Simulation summary

hexagonal InZr4C2Se (P-6m2) by DFT (r2SCAN) → volume 17.5 Å³ per atom
Cr5Pb (Cmmm) by MACE-MPA-0 (machine-learned potential) → lowest optical phonon at the zone centre (negative if imaginary) 69.17 cm⁻¹
tetragonal barium gold germanide BaAu3Ge (I4mm) by DFT (r2SCAN) → energy of formation -0.56 eV per atom
PtSi2 (Cmce) by DFT (r2SCAN) → density of states within about 0.4 eV of the Fermi level 0.272 states/eV per atom
orthorhombic GaIn4AsSb4 (Imm2) by DFT (PBEsol) → volume 32.1 Å³ per atom
trigonal Si3C (P3m1), at 3 GPa by hybrid DFT (HSE06) → density of states within about 0.4 eV of the Fermi level 0.132 states/eV per atom
cubic Li-Cu compound LiCu3 (Pm-3m) by hybrid DFT (HSE06) (remark: doubtful) → mean Fermi velocity 9.738 10⁵ m/s
hexagonal AuTi4C2S (P-6m2) by MACE-MPA-0 (machine-learned potential) (remark: without LO-TO splitting) → top optical phonon 470 cm⁻¹
monoclinic Be4Li2NaKSb4 (C2/m) by DFT (r2SCAN) (remark: doubtful: this method may have relaxed the cell to another structure than the given one) → mean electronic relative permittivity 9.200
1T-hafnium(IV) sulfide (P-3m1), at 1 GPa by r2SCAN+D3(BJ) → lattice constant a 3.605 Å, lattice constant c 5.748 Å, density 6.228 g/cm³, mean distance to the nearest neighbour 2.528 Å, shortest distance from S to its first shell of neighbours 2.528 Å, longest distance from S to its first shell of neighbours 2.528 Å [experiment: HfS2 (hexagonal, P-3m1) at ambient pressure: a = 3.64, c = 5.84 Å, density 6.03 g/cm³ (theoretical density)]
tetragonal palladium nickel silicide PdNiSi (P4/nmm) by PET-OMat-S (machine-learned potential) → bulk modulus 184 GPa
tetragonal magnesium zinc telluride MgZnTe2 (P-4m2), +1.5% biaxial strain in the (100) plane by PET-OMat-S (machine-learned potential) → energy relative to the unstrained cell 3.238 meV/atom, mean in-plane stress, positive in tension 1.052 GPa
TlAsSe2 (R3m), on the lattice of TlAsTe2 by DFT (PBEsol) → lowest optical phonon at the zone centre (negative if imaginary) -31.19 cm⁻¹
Ni3AuSn2 (P6/mmm), on the lattice of Ni3InSn2 by DFT (PBEsol) → net moment 0.00 μB per atom
tetragonal GaAgGeSe4 (I-4) by evGW0@r2SCAN → computed band gap 2.44 eV [experiment: Ag0.5Ga0.5Ge0.5Se2 (alloy, I-42d): band gap 2.01 eV (UV-Vis diffuse reflectance)]
MgCdPd3Si (R3m), +1.6% uniaxial strain along [1-100] by DFT-LDA → computed band gap 0.00 eV
α-VIr (Cmmm), -1% uniaxial strain along [100] by DFT (PBEsol) → computed band gap 0.00 eV
beta-trisilicon tetranitride (P63/m), +1.12% shear strain between [0001] and [11-20] by hybrid DFT (HSE06) → computed smallest direct gap 6.024 eV, energy relative to the unstrained cell 0.441 meV/atom, shear stress 1.218 GPa [experiment: unstrained Si3N4 (cubic spinel, Fd-3m): band gap 4.8 eV (powder, soft X-ray absorption and emission spectroscopy)]
trigonal RuPbTeO6 (P312) by DFT (PBEsol) → energy of formation -1.10 eV per atom
tetragonal Zr-Ti-Zn compound ZrTiZn (I4mm) by PBEsol+DMFT → largest lasting moment of a d shell in the paramagnet 0.206 μB, largest instantaneous moment of a d shell 1.691 μB, mass enhancement of the quasiparticles 1.122
orthorhombic Sc-Ni-Cu compound Sc3NiCu2 (Cmmm), at 6 GPa by DFT (r2SCAN) → longest distance from Ni to its first shell of neighbours 2.731 Å, change in volume -5.146 %
orthorhombic scandium tungsten oxide ScWO4 (Cmmm), on the lattice of DyWO4 by PBEsol+U (remark: doubtful: the cells may be in different spin or electronic states, so their differences needn't come from the stated change) → computed band gap 0.00 eV
bixbyite diindium trioxide, -1.2% biaxial strain in the (001) plane by GW (G0W0 from r2SCAN) → computed band gap 2.07 eV [experiment: unstrained In2O3 (bixbyite, Ia-3): optical gap 3.71 eV]
BaRu2BGe2 (P4/mmm) by HISS → density of states within about 0.2 eV of the Fermi level 0.220 states/eV per atom
trigonal Ga3InSb3As (P3m1) by DFT (PBEsol) → density of states within about 0.2 eV of the Fermi level 0.066 states/eV per atom
Pt (Fm-3m) by DFT (PBEsol) → density of states within about 0.2 eV of the Fermi level 1.790 states/eV per atom, mean Fermi velocity 4.316 10⁵ m/s, Drude plasma energy (mean over directions) 8.863 eV, resistivity times mean free path, ρλ (mean over directions) 3.459 10⁻¹⁶ Ω m² [experiment: plasma energy 5.1 eV]
BaHN (I4mm) by hybrid DFT (HSE06) → computed smallest direct gap 2.715 eV
rhombohedral sodium aluminum lead oxide NaAlPb2O6 (R3) by DFT (PBEsol) → shear modulus (Hill average) 60.58 GPa, Young's modulus (Hill average) 154.3 GPa, elastic constant C11 212.7 GPa, elastic constant C12 96.00 GPa, elastic constant C13 61.59 GPa
hexagonal lutetium copper germanide LuCuGe (P63/mmc), on the lattice of LuCuSi by DFT (PBEsol) → lowest optical phonon at the zone centre (negative if imaginary) -87.77 cm⁻¹
cubic sodium barium iridium hydride NaBaIrH6 (F-43m) by PET-MAD-S 1.6 (machine-learned potential) → energy of formation -0.60 eV per atom
CaPdAl (P4/nmm) by WC → density of states within about 0.2 eV of the Fermi level 0.570 states/eV per atom
Hg3MgSeTe3 (Pmm2) by SOGGA → shear modulus (Hill average) 12.58 GPa, Young's modulus (Hill average) 34.41 GPa, Poisson's ratio (Hill average) 0.368, longitudinal speed of sound in a polycrystal 2.940 km/s, transverse speed of sound in a polycrystal 1.345 km/s, elastic Debye temperature 141.4 K